Crystal	Space group	Case	Method	Remark	Result	experimental value
TiPd5	#65	-	HSE06	-	volume 14.8 Å^3/atom	-
Li2HgGeS2Te2	#5	-	MACE-MPA-0 (machine-learned potential)	-	lowest optical-branch frequency at the BZ center (negative for an imaginary mode) 26.59 cm^-1	-
cubic Mg2Si	-	ε_[111] = +2%, uniaxial	r²SCAN	-	volume 21.4 Å^3/atom	unstrained Mg2Si (Fm-3m): volume 21.34 Å³/atom (diffraction)
CdSn3Te4	#123	-	PET-OMat-S (machine-learned potential)	-	volume 31.9 Å^3/atom	-
Pb3SnSSe3	#8	-	HSE06	-	theoretical direct band gap 0.647 eV	-
rhombohedral KNbO3	#160	biaxially strained by +2% in the (0001) plane, cell otherwise fixed	r²SCAN	-	strain-induced change in total energy 9.532 meV atom⁻¹; average in-plane normal stress (+ tensile, − compressive) 5.494 GPa	-
Nb2CrMn	Fm-3m	on the lattice of Nb2CrRu	vdW-DF-C09	-	net magnetization 0.00 Bohr magnetons per atom	-
BaPtWO6	#149	-	HSE06	-	crystallographic density Dx 7.397 g cm⁻³; average nearest-neighbor distance 2.014 angstrom; lattice parameter a 5.269 angstrom; unit cell dimension c 5.717 angstrom; average of the 6 shortest interatomic distances from the Ba site 2.690 angstrom	-
Au2NaAg5	#65	-	r²SCAN	-	volume 17.7 Å^3/atom	-
ordered Mg0.5Cd0.5Cu2O3	#25	-	PBEsol	doubtful: a missing or small moment may come from starting with too little spin, or none	theoretical band gap Eg 0.00 eV	-
Cu3P	#182	-	HSE06	-	formation energy from the elements 0.11 eV/atom	Cu3P (P63cm): formation enthalpy -36.2 kcal/mol (298 K)
Li3NbO4	#139	+0.75% (110) biaxial strain	r²SCAN	-	theoretical band gap Eg 1.64 eV	-
beta-Ca3N2	-	-	MACE-MPA-0+D3(BJ) (machine-learned potential)	-	formation energy from the elements -0.95 eV/atom	Ca3N2 (Ia-3): formation enthalpy -439.6 kJ/mol (298 K)
TiHfTaSe6	#156	-	rVV10	-	elastic stiffness c33 48.57 GPa; elastic stiffness c44 13.24 GPa; polycrystalline Poisson's ratio ν (Hill average) 0.238	-
CuNi2Si	#123	-	PBEsol	-	volume 10.7 Å^3/atom	-
Co3IrNi	#8	-	r²SCAN	-	mean interatomic distance between iridium and its 12 nearest neighbouring atoms 2.555 angstrom; mean interatomic distance between cobalt and its 12 nearest neighbouring atoms 2.540 angstrom	-